formula; space group; experimental value; method; volume [Å³ per atom]
La2Co; Pnma; -; r²SCAN; 26
Cs₂HgO₂; I4/mmm, no. 139; volume = 27.46 Å³/atom (diffraction); r2SCAN+rVV10; 27